DFT results

Within HISS, the (112̄0) surface of RuRh₃Co₂ (space group P3m1) (d_slab = 4.0 Å) is found to have a magnetic moment per atom of 1.67 μB per atom.
Within r2SCAN, the (001) surface of Pt₂Ni (space group I4₁/amd) (d_slab = 22.8 Å) (remark: doubtful) is found to have a magnetic moment per atom of 0.54 μB per atom.
Within HSE06, a (100)-oriented slab of FeRh₂Ge (~8 Å thick, indexed on the ordered crystal's axes) is found to have a magnetic moment per atom of 1.10 μB per atom.
The (001) surface of Fe₄Pt₂Pd₃ (space group C2/m) (d_slab = 15.3 Å) was studied in HSE06, where its magnetic moment per atom equals 1.70 μB per atom.
The (101) surface of RaMnSbF (space group P4/nmm) (d_slab = 8.2 Å) was studied in r2SCAN (remark: not the ground state), where its magnetic moment per atom equals 1.23 μB per atom.
K2MnCl4Br2 (space group I4/mmm) was studied in HSE06, where its magnetic moment per atom equals 0.33 μB per atom.
A (010)-oriented slab of manganese orthogermanate (ca. 14 Å thick) was studied in HISS (remark: not the ground state), where its magnetic moment per atom equals 1.43 μB per atom.
Within TASK, the (001) surface of MoInO₄ (space group P2₁/c) (d_slab = 3.6 Å) is found to have a magnetic moment per atom of 0.17 μB per atom.
Within PBEsol, CrMo₃Fe₁₆Rh₄ (space group P4̄3m) (remark: doubtful) is found to have a magnetic moment per atom of 0.95 μB per atom.
Within r2SCAN, the (100) surface of Fe₅Co₄Ge (space group C2/m) (d_slab = 5.7 Å) is found to have a magnetic moment per atom of 2.14 μB per atom.
Within optPBE-vdW, PtNi₂Cu₃ (space group P3m1) is found to have a magnetic moment per atom of 0.05 μB per atom.
The (100) surface of Sr2Ag2NiO2Se2 (space group I4/mmm) (7.9 Å film) was studied in PBEsol, where its magnetic moment per atom equals 0.03 μB per atom.
Within r2SCAN, ThCr2Si2-type NdCo₂P₂ is found to have a magnetic moment per atom of 0.94 μB per atom.
The (112̄0) surface of PtPdNi₂ (space group R3̄m) (d_slab = 4.0 Å) was studied in PBEsol, where its magnetic moment per atom equals 0.62 μB per atom.
The (112̄0) surface of RbErO₂ (space group R3̄m) (d_slab = 3.4 Å) was studied in HSE06, where its magnetic moment per atom equals 0.75 μB per atom.
Within N12, the (11-20) surface of Co3Cu2Al2 (space group R3m) (5.2 Å film) is found to have a magnetic moment per atom of 0.64 μB per atom.
Within LDA, the (112̄0) surface of chromium gallium carbide (space group R3̄m) (d_slab = 8.5 Å) is found to have a magnetic moment per atom of 0.47 μB per atom.
Within vdW-DF2, the (11-20) surface of PdNi3 (space group R-3m) (5.1 Å film) is found to have a magnetic moment per atom of 0.59 μB per atom.
The (110) surface of Co₃Pt₄Cu (space group P4/mmm) (d_slab = 9.5 Å) was studied in HSE06 (remark: doubtful: the cells may be in different spin or electronic states, so their differences needn't come from the stated change), where its magnetic moment per atom equals 1.05 μB per atom.
MnAlSi (space group P4/nmm) was studied in MS-B86bl, where its magnetic moment per atom equals 0.58 μB per atom.
A (110) film of Zr3Se (about 8 Å thick, with Ti for the outermost Zr) was studied in HSE06, where its magnetic moment per atom equals 0.52 μB per atom.
Within HSE06, SmCsSe₂ (space group R3̄m) is found to have a magnetic moment per atom of 1.25 μB per atom.
plutonium triiodide (space group Cmcm) was studied in optPBE-vdW, where its magnetic moment per atom equals 1.25 μB per atom.
A (010) film of CrIrNi (about 8 Å thick (on the ordered crystal's own axes), with Mn for the outermost Cr) was studied in MS1 (remark: doubtful), where its magnetic moment per atom equals 0.23 μB per atom.
iron monoboride (space group Pnma) was studied in PBEsol, where its magnetic moment per atom equals 0.56 μB per atom. In the lab, it shows a saturation moment per atom of 0.549 μB (powder, magnetometry).
The (001) surface of CsTiTe₂ (space group C2/c) (d_slab = 5.9 Å) was studied in HSE06, where its magnetic moment per atom equals 0.25 μB per atom.
The (100) surface of Sr₂MnO₃Cl (space group P4/nmm) (d_slab = 5.8 Å) was studied in r2SCAN, where its magnetic moment per atom equals 0.57 μB per atom.
Within mBEEF, the (100) surface of CaMnAsH (space group P4/nmm) (d_slab = 5.7 Å) is found to have a magnetic moment per atom of 0.70 μB per atom.
The (100) surface of Pt2NiZn (space group I4/mmm) (7.8 Å film) was studied in r2SCAN, where its magnetic moment per atom equals 0.33 μB per atom.
Within PBEsol+SOC, the (100) surface of LaMnRuP₂ (space group I4̄m2) (d_slab = 4.0 Å) is found to have a magnetic moment per atom of 0.39 μB per atom.
Within HSE12s, the (010) surface of La₃Mn₂N₅ (space group Immm) (d_slab = 7.5 Å) (remark: not the ground state) is found to have a magnetic moment per atom of 0.64 μB per atom.
Within HSE06, CoTi₂Se₄ (space group C2/m) is found to have a magnetic moment per atom of 0.16 μB per atom.